- rhombohedral CsLuCl4 in R-3m, rhombohedral: GGA-PBEsol (remark: doubtful) directionally averaged hole effective mass (harmonic mean) 2.501 m_e
- trigonal Cd3SeTe2 in P3m1, trigonal, on the lattice of Hg3SeTe2: PBE+D3(BJ) calculated E_g (direct) 0.245 eV
- monoclinic InGa2P3 in Cm, monoclinic, +2.25% uniaxial strain along [100]: GGA-PBE average electron effective mass 0.11 m_e
- monoclinic Na2H2NCl in Pm, monoclinic: GGA-PBE calculated band gap 1.82 eV
- Au5Pd3Sn8 in P-3m1, -1.5% biaxial strain in the (0001) plane: r²SCAN perpendicular strain ε_⊥ along the (0001) normal 1.611 %
- rhombohedral ordered Ga0.2Al0.8As in R3m, rhombohedral, +2.4% uniaxial strain along [0001], other dimensions held: PET-OMat-S (machine-learned potential) E_strained − E_unstrained 5.628 meV/atom, σ (uniaxial, tension positive) 3.111 GPa
- orthorhombic ordered AgAuS0.5Se0.5 in Amm2, orthorhombic: GGA-PBEsol (remark: doubtful: it includes the strain energy of another functional's geometry) ΔH_f 0.10 eV atom⁻¹
- B20 manganese silicide, -0.5% biaxial strain in the (001) plane: GGA-PBE mean atomic volume 11.5 A^3/atom [expt.: unstrained MnSi (P213): volume 11.82 Å³/atom (diffraction)]
- tetragonal TiVO4 in I4_1md, tetragonal: r²SCAN (remark: doubtful: it includes the strain energy of another functional's geometry) ΔH_f -2.96 eV atom⁻¹
- PdNiSi in F-43m: PET-OMat-S (machine-learned potential) ΔH_f -0.17 eV atom⁻¹
- cubic CsW2O6 in Fd-3m, cubic, +2% biaxial strain in the (001) plane: GGA-PBEsol mean atomic volume 15.7 A^3/atom
- hexagonal Ag2CuSn in P-6m2, hexagonal, at 8 GPa: PET-MAD-S 1.6 (machine-learned potential) mean atomic volume 16.7 A^3/atom
- trigonal ordered CuIn0.5Al0.5O2 in P-3m1, trigonal, +0.8% biaxial strain in the (0001) plane: SevenNet-0+D3(BJ) (machine-learned potential) mean atomic volume 12.0 A^3/atom
- cubic NbWCo4 in F-43m, cubic: SevenNet-0 (machine-learned potential) polycrystalline longitudinal elastic wave velocity v_l 5.275 km/s, aggregate shear-wave velocity V_S 2.335 km/s, θ_D from elastic constants 338.3 K
- orthorhombic ThMnSe3 in Cmcm, orthorhombic: LDA (remark: not the ground state) net magnetization 0.93 μB/atom
- βII-trilithium vanadate, +1.6% uniaxial strain along [010]: GGA-PBE ε(0) 7.1 [expt.: unstrained Li3VO4 (Pmn21): static permittivity 6.65 (powder, microwave dielectric measurement)]
- monoclinic InGaO3 in Cm, monoclinic, +1.2% biaxial strain in the (001) plane: GGA-PBEsol lattice parameter a 12.67 angstrom, lattice parameter b 3.269 angstrom, c-axis lattice parameter 6.010 angstrom, density 6.302 g/cm³, average nearest-neighbor distance 1.945 angstrom, shortest In–X distance (X in the first shell) 2.003 angstrom
- TaVSe5 in Pmm2: GGA-PBE ΔH_f -0.41 eV atom⁻¹
- CuSbTe2 in Pnma: B3LYP calculated E_g (direct) 1.560 eV
- tetragonal Fe6CoNi in P4/mmm, tetragonal: PET-OMat-S (machine-learned potential) ΔH_f -0.01 eV atom⁻¹
- MnSe2 in Pa-3, spins ferromagnetic: GGA-PBE net magnetization 0.35 μB/atom [expt.: MnSe2 (P-3m1): saturation moment per atom 1.3 μB (monolayer, film, approximate, MBE-grown on GaSe-seeded GaAs)]
- hexagonal vanadium(III) nitride in P6_3mc, hexagonal: GGA-PBEsol min. optical phonon freq. at Γ (imag. as negative) 108.4 1/cm
- monoclinic CuMn2BiSe4 in Cm, monoclinic, -2% uniaxial strain along [010]: GGA-PBEsol (remark: doubtful: the gap is so narrow that the bands may be inverted) directionally averaged hole effective mass (harmonic mean) 0.944 m_e
- orthorhombic CoPtNi in Imm2, orthorhombic, -0.75% uniaxial strain along [100]: LDA net magnetization 0.90 μB/atom